Simulation summary

crystal	symmetry	system	method	remark	result	measured
strontium magnesium fluoride	Cmc21, No. 36	+1% biaxial strain in the (001) plane	PBE	-	maximum first-shell bond length around strontium 2.977 Å; strain along the (001) plane normal -0.958 %	-
AlGa3N4	P3m1, No. 156	-2.25% uniaxial strain along [11-20]	HSE06@PBE	-	computed minimum direct band gap 3.594 eV	AlGa3N4 (alloy, P63mc): band gap 3.95 eV (film, 106 nm, 300 K, spectroscopic ellipsometry)
Mo2S2SeTe	P3m1	+1% uniaxial strain along [11-20]	PET-MAD-S 1.6+D3(BJ) (machine-learned potential)	-	atomic volume 20.2 Å³ per atom	-
As4Ga5P	R3m, No. 160	+0.5% biaxial strain in the (0001) plane	GFN1-xTB (tight binding)	-	atomic volume 23.9 Å³ per atom	-
MgCdO2	P3m1	-	AM05	-	C33 169.6 GPa; C44 27.13 GPa; ν (Hill average) 0.373; polycrystalline P-wave velocity 5.428 km s⁻¹; polycrystalline shear wave velocity 2.445 km s⁻¹; elastic Debye temperature θ_D 338.0 K	-
SnMgO2	-	sheet	PBE	-	ionization energy 5.01 eV	-
copper cobalt sulfide	Fd-3m, No. 227	at 5 GPa	PBEsol	-	atomic volume 14.0 Å³ per atom	CuCo2S4 (Fd-3m) at ambient pressure: volume 15.14 Å³/atom (diffraction)
GeO8Sn3	Immm, No. 71	-	PBE	-	atomic volume 11.9 Å³ per atom	-
Sc2ZnGeO6	P-6m2	on the lattice of Sc2ZnSiO6	PBEsol	-	average nearest-neighbor distance ⟨d_NN⟩ 1.907 Å	-
SSeZr	-	two-dimensional structure, +1.5% biaxial strain in its plane	WC	-	hole effective mass m_h* harmonically averaged over directions 0.201 m_0; energy difference ΔE with respect to the unstrained lattice 4.580 meV per atom; avg. in-plane σ_2D (tension > 0) 1.235 N/m	-
Ca5O6Zn	P-6m2, No. 187	+1.5% biaxial strain in the (0001) plane	PBE	-	atomic volume 16.3 Å³ per atom	-
cubic perovskite NbO3Sr	Pm-3m, No. 221	-	PBE	-	polycrystalline P-wave velocity 7.107 km s⁻¹; polycrystalline shear wave velocity 3.851 km s⁻¹; elastic Debye temperature θ_D 538.6 K	-
AlGa3O6	R3, No. 146	-	LDA	-	hole effective mass m_h* harmonically averaged over directions 1.424 m_0	-
MnBr2	C2/m	-	LDA	doubtful	hole effective mass m_h* harmonically averaged over directions 1.444 m_0	-
Ag2Cu3Al3	C2/m	at 2 GPa	EAM (force field)	-	atomic volume 15.1 Å³ per atom	-
AlGa2N5Sc2	R-3m, No. 166	-	PBEsol	-	lattice parameter along the a axis 3.054 Å; c lattice constant 36.83 Å; calculated density 5.465 g/cm³; average nearest-neighbor distance ⟨d_NN⟩ 2.129 Å	-